DFT results

Crystal, Space group, System, experiment, Theory, Remark, Result
MnCo2, P-3m1, +1% uniaxial strain along [1-100], -, PET-OMat-S (machine-learned potential), -, atomic volume 10.3 Å³/atom
NbTaY3La3S14, "P1, No. 1", -, -, DFT-PBE, doubtful: it includes the strain energy of another functional's geometry, E_f -1.75 eV per atom
Pb2SSe, P4/mmm, -, -, DFT-PBEsol, -, atomic volume 27.0 Å³/atom
zinc-blende CdTe, F-43m, +1.5% shear strain between [110] and [001], unstrained CdTe (F-43m): band gap 1.5 eV (bulk), DFT (LDA), -, calculated minimum direct band gap 0.640 eV
In2AgLiTe4, "I-4, No. 82", -, -, PBE0@PBE, -, calculated minimum direct band gap 2.234 eV
Sn3P4, P63/m, -, -, PET-OMat-S (machine-learned potential), -, atomic volume 30.0 Å³/atom
ordered Sn0.2Si0.8C, "P3m1, No. 156", (0001) in-plane biaxial strain of -0.75%, -, DFT-PBEsol, -, calculated minimum direct band gap 2.269 eV
rhodochrosite (MnCO3), R-3c, -, -, CHGNet 0.3.0 (machine-learned potential), -, modulus of rigidity (Hill average) 19.40 GPa; VRH-averaged elastic modulus E 53.04 GPa; VRH Poisson's ratio 0.367; longitudinal sound velocity vl (polycrystalline) 5.128 km s⁻¹; polycrystalline transverse sound velocity 2.348 km s⁻¹; θD from elastic constants 355.8 K
Cd2AsI, "R3m, No. 160", -, -, PBEsol+D3, -, atomic volume 31.2 Å³/atom
CdCa3O4, "Cmmm, No. 65", -, -, PET-OMAD-S (machine-learned potential), -, min. optical phonon freq. at Γ (imag. as negative) 105.3 cm-1
In2Al2S5O, C2, "+2% uniaxial strain along [100], other dimensions held", -, DFT-PBEsol, -, conduction-band effective mass 0.13 mₑ
wurtzite ZnO, P63mc, -, "C33 209 GPa (hexagonal 6 mm, single crystal, 298 K), C44 44.1 GPa (zincite, single crystal, 298 K)", DFT-PBEsol, -, C33 216.8 GPa; C44 36.00 GPa
dinickel boride, "I4/mcm, No. 140", -, volume 8.82 Å³/atom (diffraction), PET-OMAD-S (machine-learned potential), -, atomic volume 8.5 Å³/atom
monoclinic GaAlO3, C2/m, -, -, DFT-PBE, doubtful: it includes the strain energy of another functional's geometry, E_f -2.30 eV per atom
Mo2NbS3Se3, "P3m1, No. 156", "(0001) in-plane biaxial strain of +2.25%, no out-of-plane cell relaxation", -, PBE+rVV10L, -, electronic DOS in a window of about ±0.2 eV centered on the Fermi energy 0.302 states/eV per atom
Pb4PtRh, "I422, No. 97", "+6.75% shear, axes [001] and [110]", -, DFT-r2SCAN, -, electronic DOS in a window of about ±0.2 eV centered on the Fermi energy 0.551 states/eV per atom
SnZr2SrBa2O9, "P3m1, No. 156", (0001) in-plane biaxial strain of +1%, -, MACE-MPA-0 (machine-learned potential), -, atomic volume 15.1 Å³/atom
Ag2Mn2O3, P43212, -, -, PBE+U, -, unit-cell edge length a 6.544 angstrom; lattice parameter c 10.45 angstrom
Hf3Si3N8, "Imm2, No. 44", at 16 GPa, -, GLLB-SC, doubtful, mh* (harmonic average over directions) 2.640 mₑ
ordered PdNiSi0.5Ge1.5, "Pm, No. 6", -, -, TPSS, doubtful: it includes the strain energy of another functional's geometry, E_f -0.40 eV per atom
YLaGeI2, "R3m, No. 160", (0001) in-plane biaxial strain of +2%, -, PBE+D3(BJ), -, atomic volume 34.9 Å³/atom
bismuth scandate, "R3m, No. 160", at 5 GPa, -, DFT-PBEsol, -, ε(0) 19.6
ZrSi3C4, "P3m1, No. 156", -, -, GFN1-xTB (tight binding), -, atomic volume 12.7 Å³/atom
CuCaOSe, "Pmmm, No. 47", with the lattice vectors of CaCuOS, -, PBE+D4, -, avg. Fermi velocity vF 6.175 10⁵ m/s